Task: estimate the PET-OMAD-S (machine-learned potential) result for CLiN (space group Pnma).
Answer: volume 16.9 Å³/atom
When it is measured, the volume is 17.69 Å³/atom (diffraction).

Task: estimate the DFT-PBEsol result for GaB4As3P2 (space group R3m).
Answer: volume 14.3 Å³/atom

Task: estimate the DFT-HSE06 result for LaYO3 (space group R-3) (at 6 GPa).
Answer: volume 15.2 Å³/atom

Q: What does DFT-PBEsol give for BGaIn₂NP₃ (space group P1) (-2% (010) biaxial strain)?
A: The volume is 16.9 Å³/atom.